First-principles data

Formula; Space group; System; experiment; Functional; Remark; Highest Γ-point phonon frequency [cm⁻¹]
Mg2Ge2Sb3P; C2; -; -; MACE-MPA-0 (machine-learned potential); without LO-TO splitting; 338
InGa5P6; Pmm2; -; -; PBEsol; without LO-TO splitting; 379
KHSe; Cc; -; -; PET-OMAD-S (machine-learned potential); without LO-TO splitting; 2289
Mg4SnSe5; R-3m; -; -; MACE-MPA-0 (machine-learned potential); without LO-TO splitting; 310
CeSn; I41/amd; -; -; MACE-MPA-0 (machine-learned potential); without LO-TO splitting; 135
Zr2MoSi2; C2/m; -; -; PBEsol; without LO-TO splitting; 498
Bi4Ga4Se8TeS3; Pm; -; -; PET-MAD-S 1.6+D3(BJ) (machine-learned potential); without LO-TO splitting; 418
MnIrO4; P2_1; -; -; rVV10; without LO-TO splitting; 542
Ca4NiS6; R-3c; -; -; PET-OMAD-S (machine-learned potential); without LO-TO splitting; 302
Hg3Mn4S3Te4; R3m; -; -; PET-OMat-S (machine-learned potential); without LO-TO splitting; 292
Sr2N; R-3m; -; -; r²SCAN+D3(BJ); without LO-TO splitting; 375
CsLiZnF6; P-31c; -; -; PET-MAD-S 1.6 (machine-learned potential); without LO-TO splitting; 492
C5FeS5; C2/c; at 4 GPa; -; rVV10; without LO-TO splitting; 1380
InN; -; +1.5% biaxial strain in the (0001) plane; InN (F-43m): highest zone-centre phonon = 457 cm⁻¹ (film, Raman scattering); PET-OMat-S (machine-learned potential); without LO-TO splitting; 526
IrPt4Ni3; I4/mmm; -; -; PBEsol; without LO-TO splitting; 246
LaCu2Ga; R-3m; -; -; PET-OMat-S (machine-learned potential); without LO-TO splitting; 208
PbSn2HgTe4; Cmmm; -; -; PET-MAD-S 1.6 (machine-learned potential); without LO-TO splitting; 114
TaSi3C4; R3m; -; -; SevenNet-l3i5 (machine-learned potential); without LO-TO splitting; 812
Li3SbTe4; Cmmm; -; -; PET-MAD-S 1.6 (machine-learned potential); without LO-TO splitting; 267
BaSc4Ga5; P4/mmm; -; -; PET-OMAD-S (machine-learned potential); without LO-TO splitting; 233
Sc5Hf3O8; R-3m; -; -; PBEsol; without LO-TO splitting; 450
CoPt5; P4/mmm; -; -; PBEsol; without LO-TO splitting; 248
CsNa2P; Fm-3m; -; -; PBEsol; without LO-TO splitting; 141
La3Rh4Sn4; Immm; -; -; PET-OMAD-S (machine-learned potential); "doubtful: it relaxed to a cell whose proportions differ from the given one's by over 8%; without LO-TO splitting"; 214